As measured, CuSe2 (Pnnm) has a = 5.023, b = 6.196, c = 3.747 Å (diffraction, on the paper's own axes). According to DFT (PBEsol), copper selenide (CuSe2) in Pnnm has a unit-cell parameter a of 4.974 Å, a b of 6.112 Å, a c-axis length of 3.724 Å, a ρ_calc of 6.497 g/cc, a mean nearest-neighbour (NN) spacing of 2.417 Å and a shortest Se–X distance (X in the first shell) of 2.363 Å.
According to DFT (PBEsol), InGaAlP3 in P3m1 (-1% biaxial strain in the (10-10) plane) has an energy difference ΔE with respect to the unstrained lattice of 2.223 meV/atom and a mean in-plane stress (negative in compression) of -1.576 GPa.